We ran r2SCAN shifted to the HSE06 gap on orthorhombic zinc carbonate (Pnma, No. 62) and found that its a-axis refractive index at 589 nm is 1.67, its n_b(589 nm) is 1.83 and its refractive index along the c axis at 589 nm is 1.80. Measurements on ZnCO3 (R-3c) find a refractive index of 1.848 (at 589 nm, in the basal plane, sodium D line) and a refractive index of 1.621 (at 589 nm, along c, sodium D line).
When C16H19NO3 (P-1) is calculated with r2SCAN+rVV10 shifted to the HSE06 gap, the 589 nm refractive index along an indicatrix axis inclined at 53° to b is 1.60, the 589 nm refractive index along an indicatrix axis inclined at 37° to b is 1.73 and the 589 nm refractive index along an indicatrix axis inclined at 11° to a is 1.80.
When CaCuN (Cmcm) is calculated with r2SCAN shifted to the HSE06 gap, the a-axis refractive index at 589 nm is 2.34, the n_b(589 nm) is 2.84 and the refractive index along the c axis at 589 nm is 3.37.
We ran r2SCAN+rVV10 shifted to the HSE06 gap on monoclinic C8H6N4O2 (P2_1/c, No. 14) and found that its 589 nm refractive index along an indicatrix axis inclined at 4° to a is 1.61, its RI at 589 nm (close to the ab-plane normal) is 1.97 and its n_b(589 nm) is 1.99.
When MnInTiTe3 (P21/m) is calculated with r2SCAN+rVV10 shifted to the HSE06 gap, the n(589 nm) at 27° from c is 4.09, the n_b(589 nm) is 4.41 and the 589 nm refractive index along an indicatrix axis inclined at 41° to a is 4.59.
When monoclinic GaPaI6 (C2/m, No. 12) is calculated with r2SCAN+rVV10 shifted to the HSE06 gap, the n_b(589 nm) is 2.44, the n(589 nm) at 26° from c is 2.83 and the 589 nm refractive index along an indicatrix axis inclined at 44° to a is 2.97.
We ran r2SCAN shifted to the HSE06 gap on monoclinic K3Mg2SbO6 (C2/m, No. 12) and found that its refractive index at 589 nm normal to the ab plane is 1.75, its a-axis refractive index at 589 nm is 1.77 and its n_b(589 nm) is 1.78.
We ran r2SCAN+rVV10 shifted to the HSE06 gap on monoclinic C15H18NOP (P2_1, No. 4) and found that its index of refraction for 589 nm light polarized perpendicular to the bc-plane is 1.79, its n_b(589 nm) is 1.79 and its refractive index along the c axis at 589 nm is 1.90.